Calculated properties

KNaBeGeCl6 (space group R3)
functional: HSE
calculated band gap: 5.3 eV

Mn2CrGeN (space group I4/mcm), (100) surface, film thickness 7.8 Å
functional: GGA-PBEsol
remark: doubtful
calculated band gap: 0.0 eV

AgIn5Se8 (space group P-42m)
functional: AK13
calculated band gap: 1.3 eV
measured: band gap = 1.1 eV (polycrystal, UV-vis absorption edge)

InGa4NAs4 (space group Cm), (010) surface, film thickness 5.9 Å
functional: optB88-vdW
calculated band gap: 0.8 eV

TiCo4Ge6 (space group I-42m)
functional: HSE
calculated band gap: 0.0 eV

Ag3ZnIn3 (space group P6_3/mmc), (0001) surface, film thickness 11.1 Å
functional: HSE
calculated band gap: 0.0 eV

Zn3SSeTe (space group Imm2)
functional: HSE06@PBE
calculated band gap: 2.0 eV

LaAuCu2, (11-20) surface slab, approximately 9 Å thick, indexed in the ordered unit cell, with Zn on the outermost Au sites
functional: GGA-PBEsol
calculated band gap: 0.0 eV

CsLiSeO4 (space group F-43m), (110) surface, 8.6 Å film
functional: r²SCAN
calculated band gap: 4.4 eV

Bi2Te2Se (space group C2/m)
functional: rev-vdW-DF2
remark: doubtful: the gap is so narrow that the bands may be crossed or inverted
calculated band gap: 0.1 eV
measured: Bi2Te2Se (R-3m): band gap = 0.29 eV (maximum of Bi2Te3-Bi2Se3 alloy series, near this composition)

AlGaN2 (space group P3m1)
functional: r²SCAN
calculated band gap: 3.2 eV

BeH2 (space group I-42d), (110) surface, film thickness 11.1 Å
functional: HSE
calculated band gap: 5.3 eV

Rh2In3 (space group P-3m1), (0001) surface, 21.9 Å film
functional: HSE
calculated band gap: 0.0 eV

HfCuSiAs (space group P4/nmm)
functional: rMS-RPBEl
calculated band gap: 0.0 eV

Cs2KIrH6 (space group Fm-3m), (110) surface, film thickness 6.2 Å
functional: HSE
calculated band gap: 2.6 eV

BaPdAg2In4 (space group R-3m)
functional: HSEsol
calculated band gap: 0.0 eV

Sr2InAuN2 (space group P4mm)
functional: GGA-PBEsol
calculated band gap: 0.0 eV

Mn2AgAl3 (space group P4/mmm), (101) surface, film thickness 10.7 Å
functional: PBEsol+DMFT
calculated band gap: 0.0 eV

Ac2Cd2AsPO2 (space group Imma)
functional: rSCAN
calculated band gap: 1.5 eV

In2AlGa2As4Sb (space group Cm)
functional: B1WC
calculated band gap: 0.9 eV

MoPt3 (space group I4/mmm)
functional: HSE
calculated band gap: 0.0 eV

α-Na2UO4, (100) surface, film thickness 8.5 Å
functional: HSE
calculated band gap: 3.6 eV

La2Ir (space group P-3m1), (10-10) surface, 10.9 Å film
functional: HSE
calculated band gap: 0.0 eV

AlP (space group P4_2/mnm)
functional: WC
calculated band gap: 1.6 eV
measured: AlP (F-43m): band gap = 2.5 eV (300 K)